Lattice constant a, by material and method

### U2Co3Si (P63/mmc)
| source | value | notes |
|---|---|---|
| lab | 5.139 Å | MgZn2 type |
| DFT (PBEsol) | 5.037 Å | calculated |

### Ba2YbRuO6 (Fm-3m)
| source | value | notes |
|---|---|---|
| lab | 8.275 Å | 100 K, neutron powder diffraction |
| DFT (PBEsol) | 8.245 Å | calculated |

### Cu2FeSnSe4 (I-42m)
| source | value | notes |
|---|---|---|
| lab | 5.705 Å | - |
| lab | 5.694 Å | tetragonal |
| lab | 5.704 Å | tetragonal |
| r2SCAN meta-GGA | 5.726 Å | calculated |
| DFT (PBE) | 5.778 Å | calculated |
| DFT (PBEsol) | 5.665 Å | calculated |

### HgCl (I4/mmm)
| source | value | notes |
|---|---|---|
| lab | 4.478 Å | calomel, tetragonal |
| lab | 4.45 Å | calomel, tetragonal |
| PBE0 | 4.701 Å | calculated |
| DFT (PBE) | 4.772 Å | calculated |
| DFT (PBEsol) | 4.447 Å | calculated |

### PuOs2 (P63/mmc)
| source | value | notes |
|---|---|---|
| lab | 5.326 Å | MgZn2 type |
| lab | 5.337 Å | X-ray diffraction |
| lab | 5.34 Å | MgZn2 type |
| DFT (PBEsol) | 5.278 Å | calculated |

### Sm2Ru2O7 pyrochlore
| source | value | notes |
|---|---|---|
| lab | 10.28 Å | pyrochlore |
| DFT (PBEsol) | 10.19 Å | calculated |

### Ru3Sn7 (Im-3m)
| source | value | notes |
|---|---|---|
| lab | 9.35 Å | D8f |
| lab | 9.353 Å | 293 K, diffraction |
| lab | 9.351 Å | Ir3Sn7 type (D8f) |
| DFT-LDA | 9.271 Å | calculated |
| DFT (PBEsol) | 9.341 Å | calculated |
| DFT (PBE) | 9.472 Å | calculated |

### SrPtAs (P63/mmc)
| source | value | notes |
|---|---|---|
| lab | 4.244 Å | powder X-ray diffraction |
| lab | 4.246 Å | modified Ni2In type |
| lab | 4.245 Å | single crystal, 298 K, single-crystal X-ray diffraction |
| DFT (PBE) | 4.295 Å | calculated |
| DFT-LDA | 4.213 Å | calculated |
| r2SCAN meta-GGA | 4.261 Å | calculated |

### CaZn2Sb2 (P-3m1)
| source | value | notes |
|---|---|---|
| lab | 4.441 Å | diffraction |
| lab | 4.434 Å | trigonal CaAl2Si2 type, 173 K, single crystal x-ray diffraction |
| DFT (PBEsol) | 4.418 Å | calculated |
| DFT-LDA | 4.369 Å | calculated |
| DFT (PBE) | 4.495 Å | calculated |

### Li8IrO6 (R-3)
| source | value | notes |
|---|---|---|
| lab | 5.415 Å | Li8SnO6 type |
| r2SCAN meta-GGA | 5.387 Å | calculated |
| DFT (PBEsol) | 5.381 Å | calculated |

### Co2Sn (P63/mmc)
| source | value | notes |
|---|---|---|
| lab | 4.109 Å | diffraction |
| r2SCAN meta-GGA | 4.31 Å | calculated |

### NaPrSe2 (R-3m)
| source | value | notes |
|---|---|---|
| lab | 4.268 Å | NaFeO2 type |
| DFT (PBEsol) | 4.218 Å | calculated |

### ZrP2O7 (Pa-3)
| source | value | notes |
|---|---|---|
| lab | 8.2 Å | K6_1 |
| DFT (PBE) | 8.524 Å | calculated |

### LaNi2P2 (I4/mmm)
| source | value | notes |
|---|---|---|
| lab | 4.01 Å | 295 K, X-ray diffraction |
| lab | 4.014 Å | room-temperature powder XRD |
| DFT (PBEsol) | 3.961 Å | calculated |
| DFT (PBE) | 4.01 Å | calculated |
| r2SCAN meta-GGA | 3.991 Å | calculated |

### Heusler Cu2NiSn
| source | value | notes |
|---|---|---|
| lab | 5.958 Å | Cu2MnAl type |
| lab | 5.966 Å | - |
| DFT (PBEsol) | 5.976 Å | calculated |
| DFT-LDA | 5.906 Å | calculated |
| PBE0 | 6.03 Å | calculated |

### CsCl-type AgLi (Pm-3m)
| source | value | notes |
|---|---|---|
| lab | 3.17 Å | β, cP2 |
| lab | 3.168 Å | CsCl type |
| DFT (PBEsol) | 3.109 Å | calculated |
| r2SCAN meta-GGA | 3.136 Å | calculated |
| DFT (PBE) | 3.176 Å | calculated |